Calculated properties

MACE-MPA-0 (machine-learned potential) gives VRuPtAu (Pmmm) (remark: without LO-TO splitting) an ω_max(Γ) of 205 cm-1.
rVV10 gives trigonal Zr₃SSeTe₄ (P3m1, trigonal) a bulk modulus B of 31 GPa.
HSE06 gives InSbGeTe4 (R3m) a computed band gap Eg of 0.47 eV.
r²SCAN+SOC gives orthorhombic Hf₂PtAl₃ (Cmmm, orthorhombic) a formation energy per atom of -0.67 eV/atom.
MS1 predicts that tetragonal MnBeZn₂O₄ (I-42m, tetragonal) (under uniaxial strain of -0.8% in the [110] direction) has a largest local magnetic moment (spin contribution) of 4.445 Bohr magnetons.
Experimentally, unstrained BaO (NaCl type, Fm-3m) has a smallest direct gap of 3.98 eV (single crystal, 2 K, direct gap at X point). SG4 gives NiAs-type barium oxide (P6₃/mmc, hexagonal) (uniaxial strain ∥ [1-100]: +2.4%, transverse dimensions constant) a computed minimum direct band gap of 2.429 eV.
When MgSiAs2 (I-42d) is measured, the optical gap is 1.83 eV (at an unstated temperature). r²SCANh predicts that orthorhombic magnesium silicon arsenide (Pna2₁, orthorhombic) has a computed band gap Eg of 2.23 eV.
HSE12s+SOC gives trigonal YScAu₂Ge₂ (P3m1, trigonal) a mean atomic volume of 19.6 Å3/atom.
HSE06 predicts that cubic Li₃PTe₄ (P-43m, cubic) has a formation energy per atom of -0.57 eV/atom.
r²SCAN+D3(BJ)-ATM gives Be2ZnCdTe4 (Pm) a mean atomic volume of 26.5 Å3/atom.
r2SCAN gives HfV3Ga2C2 (P3m1) (on the lattice of HfV3Al2C2) a computed band gap Eg of 0.00 eV.
r2SCAN gives monoclinic Sn₂GeSiO₈ (C2/m, monoclinic) a lowest optical-branch frequency at the BZ center (negative for an imaginary mode) of 129.3 cm-1, a mean clamped-ion dielectric constant of 3.942 and a polarization-averaged long-wavelength refractive index of 1.986.
As measured, VC (Fm-3m) has a volume of 9.14 Å³/atom (diffraction). GFN1-xTB (tight binding) predicts that rock-salt vanadium carbide has a mean atomic volume of 8.8 Å3/atom.
PBEsol+D3(BJ) gives tetragonal SrLi₂SiTe₄ (I-42m, tetragonal) (+2.4% (001) biaxial strain) (remark: without LO-TO splitting) an ω_max(Γ) of 354 cm-1.
PBEsol gives cubic zinc peroxide (-0.5% (110) biaxial strain) (remark: without LO-TO splitting) an ω_max(Γ) of 872 cm-1.
BEEF-vdW gives orthorhombic SrNiAuZn₂ (Cmcm, orthorhombic) a formation energy per atom of -0.37 eV/atom.
r2SCAN predicts that rhombohedral MgTaN₂ (R-3m, rhombohedral) has a mean atomic volume of 10.4 Å3/atom.
B3LYP gives tetragonal SnSi₂ (I-4m2, tetragonal) (+2% (001) biaxial strain) a computed band gap Eg of 1.32 eV.
PBEsol gives monoclinic Cs₃RbCu₂P₂ (Pm, monoclinic) an effective mass of electrons of 0.38 m0.
HSE12s predicts that orthorhombic Zr₂V₂SnGe (Imma, orthorhombic) has a computed band gap Eg of 0.00 eV.
Experimentally, Cd (hcp, P63/mmc) at ambient pressure has a = 2.98, c = 5.63 Å (298 K). Experimentally, Cd (hexagonal, P63/mmc) at ambient pressure has a density of 8.65 g/cm³ (298 K). r2SCAN predicts that hcp cadmium (at 6 gigapascals) (remark: doubtful: the k-mesh, or the interpolation on it, may be too coarse) has an a of 3.016 Å, a unit-cell edge length c of 4.983 Å, a ρ_calc of 9.511 g cm⁻³, an avg. NN distance rNN of 3.016 Å, a shortest bond length from Cd to its first coordination sphere of 3.016 Å and a maximum first-shell bond length around cadmium of 3.040 Å.
r2SCAN predicts that rhombohedral Ti₂InN (R3m, rhombohedral) has a mean atomic volume of 14.3 Å3/atom.
r2SCAN predicts that PoGa2Se4 (I4/m) (remark: without LO-TO splitting) has an ω_max(Γ) of 286 cm-1.
PBEsol gives ZrTiN2 (Pmmn) a λe-ph of 0.785 and a mean free path le of conduction electrons at room temperature of 4.000 nm.
r2SCAN gives cubic La₃ScO (Pm-3m, cubic) a mean atomic volume of 26.9 Å3/atom.
In the lab, unstrained Zr (P63/mmc) shows a band gap of 0 eV (a metal, no gap). sX-LDA predicts that hcp zirconium (applied [11-20]–[0001] shear of +4.5%) has a computed band gap Eg of 0.00 eV.
As measured, MgTi2O5 (Cmcm) has a band gap of 3.4 eV (pseudobrookite). HISS predicts that pseudobrookite-type magnesium dititanate has a computed minimum direct band gap of 5.337 eV.
PBEsol+D3(BJ) predicts that orthorhombic ZnSiN2 (Pna21) has a computed minimum direct band gap of 3.633 eV.
BLYP gives orthorhombic MoCuNi₂ (Pmm2, orthorhombic) (remark: doubtful: it includes the strain energy of another functional's geometry) a formation energy per atom of 0.12 eV/atom.
PBEsol gives rhombohedral Co₃PdSi₄ (R3, rhombohedral) a mean atomic volume of 11.4 Å3/atom.
MACE-MPA-0 (machine-learned potential) predicts that Ti2SiO (R3m) (remark: doubtful: it relaxed to a cell whose proportions differ from the given one's by over 8%; without LO-TO splitting) has an ω_max(Γ) of 347 cm-1.
OFR2 gives tetragonal BaSr₂Zn (P4mm, tetragonal) (remark: doubtful: it includes the strain energy of another functional's geometry) a formation energy per atom of -0.08 eV/atom.